{"compound": "zinc-blende ZnS", "system": "+0.8% uniaxial strain along [001]", "method": "DFT (PBE)", "remark": "without LO-TO splitting", "highest optical phonon frequency at Γ [cm⁻¹]": 260, "experiment": "unstrained ZnS (F-43m): highest zone-centre phonon 277 cm⁻¹ (Raman scattering at room temperature)"}
{"compound": "Ge2C", "space_group": "Imm2", "method": "DFT-LDA", "average volume per atom [A^3/atom]": 14.3}
{"compound": "A15 PtCr₃", "system": "started as P42/mmc", "method": "DFT (PBEsol)", "average DOS within approximately ±0.2 eV of the Fermi level [states/eV per atom]": 1.471, "energy per atom referenced to the P63/mmc structure [meV per atom]": -17.42}
{"compound": "Pb₂CGe", "space_group": "R3m", "method": "DFT (PBE)", "elastic stiffness c33 [GPa]": 88.38, "elastic stiffness c44 [GPa]": 19.60}
{"compound": "wurtzite InN", "space_group": "P63mc", "system": "+0.5% biaxial strain in the (11-20) plane", "method": "SevenNet-l3i5+D3(BJ) (machine-learned potential)", "average volume per atom [A^3/atom]": 15.9, "experiment": "unstrained InN (P63mc): volume 15.39 Å³/atom (diffraction)"}
{"compound": "Sn4S5Se3", "space_group": "R3m", "method": "DFT-LDA", "formation energy from the elements [eV/atom]": -0.42}
{"compound": "Pb₂SnSiGe₄", "space_group": "Amm2", "system": "+0.75% biaxial strain in the (010) plane", "method": "DFT (r2SCAN)", "unit-cell parameter a [angstrom]": 4.318, "cell parameter along the b axis [angstrom]": 8.535, "lattice constant c [angstrom]": 12.36, "ρ_calc [g/cc]": 6.208, "average nearest-neighbour interatomic distance [angstrom]": 2.566, "minimum first-shell coordination distance d_min of Sn [angstrom]": 2.626}
{"compound": "ordered Ge₀.₂₅Si₀.₇₅O₂", "space_group": "P2/m", "system": "+3% uniaxial strain along [100], other dimensions held", "method": "DFT (PBEsol)", "axial stress under uniaxial loading (tensile positive) [GPa]": 10.67}
{"compound": "HgH₂ (mercury hydride)", "space_group": "P4₂/mnm", "method": "HSEsol", "computed minimum direct energy gap [eV]": 3.234}
{"compound": "In₃AsSb₂", "space_group": "Imm2", "system": "+2.25% biaxial strain in the (001) plane, other dimensions held", "method": "DFT (PBEsol)", "computed band gap Eg [eV]": 0.00}
{"compound": "BiCl3", "system": "sheet", "method": "DFT (PBE)", "electron affinity (EA) [eV]": 4.43}
{"compound": "HfZrTiS₆ (hafnium zirconium titanium sulfide)", "space_group": "P3m1", "method": "DFT (PBE)", "average volume per atom [A^3/atom]": 18.4}
{"compound": "Pb₅Ge₂Si₅", "space_group": "P3m1", "system": "on the lattice of Sn5Ge2Si5", "method": "DFT (PBEsol)", "computed band gap Eg [eV]": 0.00}
{"compound": "3C-SiC", "space_group": "F-43m", "method": "DFT (r2SCAN)", "remark": "doubtful: it includes the strain energy of another functional's geometry", "formation energy from the elements [eV/atom]": -0.35, "experiment": "formation enthalpy -65.3 kJ/mol, or -0.338 eV/atom (β, cubic, 298 K)"}
{"compound": "ordered Ge₀.₁Si₀.₉", "space_group": "R3m", "method": "SevenNet-0 (machine-learned potential)", "remark": "without LO-TO splitting", "highest optical phonon frequency at Γ [cm⁻¹]": 411}
{"compound": "MgCaAsI", "space_group": "Pmm2", "method": "HSE06@PBE", "computed minimum direct energy gap [eV]": 2.109}